WC gives SnCs2Br4I2 (space group I4/mmm) a calculated E_g of 0.74 eV. Experiment gives SnCs2Br4I2 (alloy, Fm-3m) an optical gap of 1.63 eV (film, UV-vis-NIR absorption edge).
r2SCAN+rVV10 predicts that YScTaNbO8 (space group P2) (+2% uniaxial strain along [100]) has a calculated E_g of 4.04 eV.
MGGAC predicts that PbCO3 (space group R32) (on the lattice of BaCO3) has a calculated E_g of 3.36 eV. Experiment gives unstrained PbCO3 (Pnma) a band gap of 4.4 eV.
r2SCAN+D3(BJ)-ATM predicts that CBr3F3Ge (space group C2/m) (on the lattice of CCl3F3Ge) has a calculated E_g of 3.70 eV.